1. La$_2$TeO$_6$ [P2$_1$2$_1$2$_1$, No. 19]: r2SCAN (remark: without LO-TO splitting) top zone-centre optical mode 723 1/cm
2. AlSrSi$_5$O$_2$N$_7$ [P1, No. 1]: r2SCAN (remark: without LO-TO splitting) top zone-centre optical mode 1137 1/cm
3. MnBaH$_9$ [P6$_3$/mmc, No. 194]: r2SCAN (remark: without LO-TO splitting) top zone-centre optical mode 2080 1/cm
4. Ta$_2$CrBa$_3$O$_9$ [C2/m, No. 12]: r2SCAN+U (remark: without LO-TO splitting) top zone-centre optical mode 816 1/cm
5. Ca$_4$O$_5$H$_2$ [P$\bar{3}$m1, No. 164]: r2SCAN+rVV10 (remark: has imaginary modes; without LO-TO splitting) top zone-centre optical mode 3804 1/cm
6. ordered Ba$_{0.5}$Sr$_{0.5}$Te$_{0.5}$S$_{0.5}$ [R3m, No. 160]: r2SCAN+rVV10 (remark: without LO-TO splitting) top zone-centre optical mode 185 1/cm
7. TaAgCs$_2$S$_4$ [Fddd, No. 70]: r2SCAN+rVV10 (remark: without LO-TO splitting) top zone-centre optical mode 428 1/cm
8. RhCaTeO$_6$ [P312, No. 149]: r2SCAN (remark: without LO-TO splitting) top zone-centre optical mode 680 1/cm
9. tetragonal MoBaO$_4$: r2SCAN (remark: without LO-TO splitting) top zone-centre optical mode 908 1/cm [experiment: highest zone-centre phonon 892 cm⁻¹ (spontaneous Raman)]
10. EuLi$_2$SiO$_4$ [P3$_1$21, No. 152]: PBEsol+U (remark: without LO-TO splitting) top zone-centre optical mode 936 1/cm
11. AgRhF4 [C2/c]: r2SCAN (remark: without LO-TO splitting) top zone-centre optical mode 553 1/cm
12. SnSb$_2$Se$_5$ [P1, No. 1]: r2SCAN+rVV10 (remark: without LO-TO splitting) top zone-centre optical mode 247 1/cm
13. NH$_4$LaS$_2$O$_8$ [P2$_1$/m, No. 11]: r2SCAN (remark: has imaginary modes; without LO-TO splitting) top zone-centre optical mode 3466 1/cm
14. ordered Ga$_{0.5}$Al$_{0.5}$Te [P$\bar{6}$m2, No. 187]: r2SCAN+rVV10 (remark: without LO-TO splitting) top zone-centre optical mode 438 1/cm
15. rhombohedral neodymium aluminum borate: r2SCAN (remark: without LO-TO splitting) top zone-centre optical mode 1367 1/cm [experiment: highest zone-centre phonon 1367 cm⁻¹ (powder, IR absorption in KBr)]
16. Mn$_4$LiO$_8$ [P2$_1$2$_1$2$_1$, No. 19]: r2SCAN+U (remark: without LO-TO splitting) top zone-centre optical mode 667 1/cm